Calculated properties

compound & space group & case & method & remark & result & experiment \\
\hline
Ti3Cr2N5 & C2/m & -0.8% biaxial strain in the (010) plane & rVV10 & - & magnetic moment 0.37 μB/atom & - \\
cubic perovskite CsMgF₃ & - & -3% [111] uniaxial strain & PBE & - & electron effective mass 0.44 m_e & - \\
NbCoSi & P6̄2m, hexagonal & [0001]–[11̄00] shear strain: +3.38% & SCAN & - & density of states within about 0.2 eV of the Fermi level 0.703 states/eV per atom & - \\
Hf₂ZrS₂Se₄ & - & freestanding sheet, uniaxial strain of +2.25% in the sheet plane, transverse to the shortest primitive vector & LDA & doubtful & ionization potential 5.94 eV & - \\
MgZnSn₂O₆ & R3, rhombohedral & +1.5% (0001) biaxial strain & RPBE+D3 & - & electron effective mass 0.24 m_e & - \\
WTaSb2 & P-6m2 & - & MACE-MPA-0 (machine-learned potential) & - & formation energy 0.42 eV/atom & - \\
ZrMnAuIn & P4mm, tetragonal & - & SevenNet-l3i5 (machine-learned potential) & doubtful: it relaxed to a cell whose proportions differ from the given one's by over 8% & volume 18.6 Å³/atom & - \\
layered LiCoO₂ & R3̄m, rhombohedral & - & LDA & - & bulk modulus 173 GPa & bulk modulus = 149 GPa \\
NiPO₃ & - & freestanding sheet, using the TiPO₃ cell parameters & PBEsol & - & largest spin moment on one atom 1.550 μB & - \\
ordered Nb₀.₅Ta₀.₅O₂ & Cmmm, orthorhombic & at 2 GPa & SevenNet-0 (machine-learned potential) & - & volume 12.0 Å³/atom & - \\
Ta₂RuFe & P4/mmm, tetragonal & - & MACE-MPA-0 (machine-learned potential) & - & elastic constant C44 78.52 GPa; Poisson's ratio (Hill average) 0.369; longitudinal speed of sound in a polycrystal 4.703 km/s; transverse speed of sound in a polycrystal 2.140 km/s; elastic Debye temperature 290.8 K & - \\
orthorhombic InS & Pnnm & started as Pnnm & HSE06 & - & calculated band gap 1.64 eV & band gap = 1.9 eV (single crystal, 300 K, optical measurements) \\
Hf₂ZrTaO₈ & Amm2, orthorhombic & -3% [010] uniaxial strain & PBEsol & - & volume 10.7 Å³/atom & - \\
CsNaGe₂Br₆ & Pm, monoclinic & - & PBE0@PBE & - & calculated smallest direct gap 4.690 eV & - \\
fluorite-type Al₂Cu & - & at 20 GPa & WC & - & density of states within about 0.2 eV of the Fermi level 0.261 states/eV per atom; mean Fermi velocity 11.56 10⁵ m/s & - \\
zinc-blende HfC & - & +2.4% [111] uniaxial strain & rev-vdW-DF2 & without LO-TO splitting & highest zone-center phonon 555 cm-1 & - \\
Ti₃Pd₅ & P4/mmm, tetragonal & - & PBEsol & - & calculated band gap 0.00 eV & - \\
TiVO4 & I-4m2 & +2.4% biaxial strain in the (001) plane & PBE & - & volume 11.5 Å³/atom & - \\
L21 CrFe₂Al & - & - & PBEsol & - & formation energy -0.20 eV/atom & - \\
BSb & - & sheet & revPBE & - & calculated smallest direct gap 0.393 eV & - \\
Nb5C2N3 & R-3m & - & r2SCAN & - & volume 11.0 Å³/atom & - \\
ordered CdS₀.₅Se₀.₅ & P4/mmm, tetragonal & -1.6% [001] uniaxial strain & MACE-MPA-0 (machine-learned potential) & without LO-TO splitting & highest zone-center phonon 204 cm-1 & - \\
LaYO₃ & P3̄m1, trigonal & -0.5% (101̄0) biaxial strain & r2SCAN & - & volume 14.9 Å³/atom & - \\
Sr₂AgAuBi₂ & P6̄m2, hexagonal & - & PBE & - & lattice constant a 4.915 Å; lattice constant c 8.855 Å; density 8.048 g/cm³; mean distance to the nearest neighbour 3.091 Å & - \\